{"formula": "La1 S1 Se2 Yb1", "sg": "#36", "xc": "HSE06", "lattice constant a [Å]": 3.981, "lattice constant b [Å]": 12.89, "lattice constant c [Å]": 10.02, "density [g/cm³]": 6.487, "mean distance to the nearest neighbour [Å]": 2.781, "shortest distance from Se to its first shell of neighbours [Å]": 2.727}
{"formula": "Ga1 S4 V1", "sg": "#30", "xc": "HSE06", "volume [Å³/atom]": 18}
{"formula": "LaZrNbO6", "sg": "P-31c", "case": "on the lattice of LaTiNbO6", "xc": "WC", "theoretical smallest direct gap [eV]": 3.950}
{"formula": "Ga1 In1 P2", "sg": "#156", "case": "-0.75% biaxial strain in the (0001) plane", "xc": "GLLB-SC", "mean electron mass [m_e]": 0.12, "experiment": "Ga1 In1 P2 (alloy, F-43m): electron mass = 0.092 m_e (film, optically detected cyclotron resonance)"}
{"formula": "Mo1 Se6 Zr3", "sg": "#148", "xc": "PET-OMat-S (machine-learned potential)", "volume [Å³/atom]": 23}
{"formula": "Cd3 Pb1 S3 Se1", "sg": "#123", "xc": "vdW-DF2", "volume [Å³/atom]": 25}
{"formula": "La1 Pb1 Zr2", "sg": "#63", "xc": "MACE-MPA-0 (machine-learned potential)", "lowest optical phonon at the zone centre (negative if imaginary) [cm⁻¹]": 36.42}
{"formula": "Ge2 Mg1", "sg": "#166", "xc": "r²SCAN", "volume [Å³/atom]": 21}
{"formula": "Be1 Cd4 S5", "sg": "#160", "xc": "HSE06", "theoretical smallest direct gap [eV]": 2.361}
{"formula": "Hf6VSb2", "sg": "P-62m", "case": "+5.4% shear strain between [1-100] and [0001]", "xc": "LDA (VWN)", "density of states within about 0.2 eV of the Fermi level [states/eV per atom]": 0.805}
{"formula": "S1 Se3 Sn1 Ti1", "sg": "#8", "case": "+2% biaxial strain in the (100) plane, other dimensions held", "xc": "rev-vdW-DF2", "density of states within about 0.2 eV of the Fermi level [states/eV per atom]": 0.317, "energy relative to the unstrained cell [meV/atom]": 6.467, "mean in-plane stress, positive in tension [GPa]": 2.098}
{"formula": "C₈H₆I₄", "sg": "#2", "case": "at 6 GPa", "xc": "r2SCAN+D3(BJ)", "hole mass (harmonic mean over directions) [m_e]": 0.772}
{"formula": "SrYNaSe3", "sg": "Cmcm", "xc": "PBEsol", "energy of formation [eV/atom]": -1.6}
{"formula": "N1 O1 Sb1", "sg": "#24", "xc": "r²SCAN", "volume [Å³/atom]": 20}
{"formula": "MgMnSi", "sg": "P4/nmm", "xc": "PBEsol+DMFT", "largest lasting moment of a d shell in the paramagnet [μB]": 2.085, "largest instantaneous moment of a d shell [μB]": 2.685}
{"formula": "Ba1 Co1 P2 Rh4", "sg": "#71", "xc": "PET-OMat-S (machine-learned potential)", "bulk modulus [GPa]": 135}
{"formula": "Al1 La2 Ni4 Si3", "sg": "#115", "xc": "PET-OMat-S (machine-learned potential)", "remark": "without LO-TO splitting", "top optical phonon [cm-1]": 312}
{"formula": "Au1 Ca2 Mg1 N1", "sg": "#123", "xc": "HSE06", "bulk modulus [GPa]": 64}
{"formula": "Co2 Mn1 Ni4 Pt1", "sg": "#123", "xc": "HSE06", "theoretical band gap [eV]": 0.0}
{"formula": "CdHg3S3Te", "sg": "R3m", "xc": "r²SCAN", "energy of formation [eV/atom]": -0.3}
{"formula": "C₁₄H₁₄I₂N₂OZn", "sg": "#2", "xc": "HSE06+D3", "density [g/cm³]": 2.107, "mean distance to the nearest neighbour [Å]": 1.253, "lattice constant a [Å]": 8.517, "lattice constant b [Å]": 9.509, "lattice constant c [Å]": 10.71, "mean distance from the I site to its first shell of neighbours [Å]": 2.553}
{"formula": "CaNiCl6", "sg": "R-3", "xc": "PET-OMAD-S (machine-learned potential)", "shear modulus (Hill average) [GPa]": 10.78, "Young's modulus (Hill average) [GPa]": 28.91, "elastic constant C11 [GPa]": 40.08, "elastic constant C12 [GPa]": 19.89, "elastic constant C13 [GPa]": 25.31, "elastic constant C33 [GPa]": 58.75}
{"formula": "VAlO3", "sg": "P63/mmc", "xc": "MACE-MPA-0 (machine-learned potential)", "volume [Å³/atom]": 10}
{"formula": "Ti2Co5NiAl4", "sg": "I4/mmm", "xc": "rev-vdW-DF2", "density of states within about 0.4 eV of the Fermi level [states/eV per atom]": 0.695}